{"formula": "BiAu2AgBa4", "sg": "R-3m, rhombohedral", "xc": "PET-OMat-S (machine-learned potential)", "volume [Å³/atom]": 36.2}
{"formula": "delafossite silver aluminum oxide", "sg": "R-3m, rhombohedral", "case": "[1-100] axis strained uniaxially by -0.8%", "xc": "HSE06", "volume [Å³/atom]": 11.0, "expt.": "unstrained AgAlO2 (P63/mmc): volume = 11.09 Å³/atom (diffraction)"}
{"formula": "Co3MnSc2", "sg": "P-3m1, trigonal", "xc": "PBEsol", "volume [Å³/atom]": 13.3}
{"formula": "NiLuLiGe", "sg": "F-43m, cubic", "xc": "r2SCAN", "volume [Å³/atom]": 14.6}
{"formula": "Ga2LaSb", "sg": "P4/mmm, tetragonal", "xc": "r2SCAN", "volume [Å³/atom]": 24.2}
{"formula": "C18H16N2O4", "sg": "P-1, triclinic", "xc": "r²SCAN+D3(BJ)", "volume [Å³/atom]": 9.2, "expt.": "volume = 9.92 Å³/atom (293 K, diffraction)"}
{"formula": "trifluoromethyl iodide (CIF3)", "sg": "Cmc21, orthorhombic", "xc": "optB88-vdW", "volume [Å³/atom]": 18.7}
{"formula": "In3Ga2As5", "sg": "C2", "xc": "PBEsol", "volume [Å³/atom]": 25.9}